{"formula": "RaPd2Ga2", "sg": "C2/c, #15", "xc": "r2SCAN meta-GGA", "volume [Å³/atom]": 24.1}
{"formula": "CrB-type NiB", "experimental value": "volume = 8.02 Å³/atom (diffraction)", "xc": "DFT (PBEsol)", "volume [Å³/atom]": 7.8}
{"formula": "ZnRh2Te2", "sg": "P3m1, #156", "xc": "r2SCAN meta-GGA", "volume [Å³/atom]": 21.2}
{"formula": "Mn3Fe6Ga3Ge2", "sg": "Pmmm", "xc": "r2SCAN meta-GGA", "volume [Å³/atom]": 12.9}